When BeGa2Te2 in Pnna is calculated with r2SCAN+rVV10, the calculated lowest direct bandgap is 1.46 eV.
We ran GGA-PBEsol on ScPd2Al4 in R-3m and found that its total magnetic moment per atom is 0.00 μB/atom.
When CuFeSc2O5 in P-6m2 is calculated with r2SCAN+U, the spin-spiral energy gain over the lowest collinear state is 16.3 meV per magnetic atom, the twist rate of the spin spiral is 749 ° per nm, the modulation period of the spiral spin structure is 5 Å and the departure from collinearity between the closest mutually rotated neighbouring moments in the spiral is 60 °.
We ran r2SCAN+rVV10 on RhSbTeO6 in P-31c and found that its total magnetic moment per atom is 0.00 μB/atom.
When Sr2AlS3 in C2 is calculated with r²SCAN, the total magnetic moment per atom is 0.00 μB/atom.
We ran r²SCAN on a (001)-oriented Mn4Rh2Cu2N surface in I4/mmm and found that its E_surf is 1.59 J/m2.
When ErCrCoSi2 in P4/nmm (double counting: fixed, bands: pbesol, kelvin: 600) is calculated with PBEsol+DMFT at 600 K with a fixed double counting, paramagnetic (remark: 4f levels left out; 4f moments left out), the band gap of the paramagnetic state from DMFT is 0.0 eV, the DMFT mass enhancement 1/Z is 2.17, the DMFT Sommerfeld coefficient Cel/T per formula unit is 25.4 mJ/(mol K²), the maximum persistent local magnetic moment along one axis in the paramagnetic state (DMFT) is 1.18 μ_B and the largest unscreened (instantaneous) local moment along one axis within DMFT is 2.31 μ_B.
When Cs9In5Si7O26 in R3 is calculated with r2SCANh, the formation energy per atom is -2.41 eV per atom.
When Cs2CaSe2 in Ibam is calculated with HSEsol, the formation energy per atom is -1.57 eV per atom.
We ran r2SCAN+rVV10 on cadmium oxide in P6_3/mmc and found that its total magnetic moment per atom is 0.00 μB/atom.
We ran r²SCAN on ZnTiN2 in P-4m2 and found that its relative mass taken up as O2 in the first step is 34.0 %.
We ran r2SCAN+rVV10 on Cu3NbTe4 in P-42m and found that its elastic shear modulus is 20 GPa and its Young modulus is 53 GPa.
When Mn3CTe in P-4m2 is calculated with r²SCAN, the total magnetic moment per atom is 0.00 μB/atom.
When lammerite (copper(II) arsenate) (double counting: following, bands: r2scan, kelvin: 600) is calculated with r2SCAN+DMFT at 600 K, the magnetic-ion character at the poorer band edge in DMFT, set to 0 if gapless or if a wide band determines the gap is 52 %.
When Al2Si in P-3m1 is calculated with r²SCAN, the ρ_calc is 3.00 g/cm3, the signed distance to the hull of all other phases (positive above) is 211 meV atom⁻¹, the cohesion energy is 3.74 eV per atom and the density of states at the Fermi energy is 0.37 per eV per atom.
When CoSc2ZrO6 in P-1 is calculated with r2SCAN+U, the formation energy per atom is -3.34 eV per atom.
We ran r2SCAN+rVV10 on the (011) surface of CuNb2Br2F12 in P-1 and found that its E_surf is 0.19 J/m2.
When Sr2Cu3FeO5 in Cmcm is calculated with r2SCAN+U, the elastic shear modulus is 27 GPa and the Young modulus is 72 GPa.
We ran r2SCAN+rVV10 on ZnGaSe2 in Pmn2_1 and found that its formation energy per atom is -0.72 eV per atom.
We ran HSE on Li6LaAs3 in R3m and found that its calculated lowest direct bandgap is 2.38 eV and its calculated band gap with SOC is 1.53 eV.
When Co2NiB2 in Pnnm is calculated with r²SCAN, the formation energy per atom is -0.23 eV per atom.
When Mn4GaGe in P4/nmm is calculated with r²SCAN, the total magnetic moment per atom is 0.00 μB/atom.
When AlNbO3 in P321 is calculated with r²SCAN, the calculated lowest direct bandgap is 1.04 eV.
We ran r2SCAN+rVV10 on Mn3AlAs3 in C222_1 and found that its average volume per atom is 20.9 Å3/atom.
When the (112) surface of InGe2As in I-42d is calculated with r2SCAN+rVV10, the E_surf is 0.69 J/m2.
When a (10-1)-oriented LaTh2Sb3Te surface in Cc is calculated with r2SCAN+rVV10 (remark: may be polar), the E_surf is 1.04 J/m2.
When Ba2Y2S5 in Pnma is calculated with the learned potential PET-MAD, at its own relaxed structure and not DFT's, the mean atomic volume of the MLFF-optimized structure is 28.28 Å3/atom, the ML-potential energy of formation for structures optimised with the same potential is -2.315 eV per atom and the MLIP energy above competing phases (MLIP-relaxed structures) is 184 meV atom⁻¹.
Experiment gives MnPtSi (Pnma) a saturation moment per atom of 0.9667 μB (powder, in a saturating field, 1.8 K, SQUID magnetometry). When MnPtSi in P-62m is calculated with r²SCAN, the total magnetic moment per atom is 0.00 μB/atom.
When SmCrCoSi2 in P4/nmm is calculated with r²SCAN (remark: 4f moments left out), the total magnetic moment per atom is 0.00 μB/atom.
We ran r2SCAN+rVV10 on La2AlSe5 in P1 and found that its ρ_calc is 5.63 g/cm3, its signed distance to the hull of all other phases (positive above) is 70 meV atom⁻¹ and its cohesion energy is 4.97 eV per atom.
When Y7Ge in Cmcm is calculated with r²SCAN, the average volume per atom is 31.1 Å3/atom.
When ferric titanate in Cmc2_1 is calculated with r2SCAN+U, the elastic shear modulus is 17 GPa and the Young modulus is 48 GPa.